YbCu4Ga8 (I4/mmm): theory against experiment

Volume. Calculations give 15.15 Å³/atom with r2SCAN meta-GGA. Experiment gives 14.84 Å³/atom (296 K, diffraction).